First-principles data

Within SevenNet-l3i5 (machine-learned potential), CaSO<sub>4</sub> (calcium sulfate) (I4<sub>1</sub>/a, #88) is found to have a volume of 11.8 Å³ per atom. Experimentally, CaSO4 (Cmcm) has a volume of 12.76 Å³/atom (diffraction).